Calculated properties

fluorite-type Al2Pt was studied in PBEsol, where its formation energy equals -0.85 eV/atom. As measured, it has a formation enthalpy of -252 kJ/mol, or -0.8706 eV/atom (quoted from the de Boer and Pretorius compilations).

YAl3O6 (R3) was studied in TPSS (remark: doubtful: it includes the strain energy of another functional's geometry), where its formation energy equals -3.20 eV/atom.

Within LDA, Li2TaNbO6 (R3) (R3 order with 50% unlike pairs) is found to have a formation energy of -2.88 eV/atom.

Within PBEsol, SnSi4C5 (R3m) (remark: doubtful: it includes the strain energy of another functional's geometry) is found to have a formation energy of 0.05 eV/atom.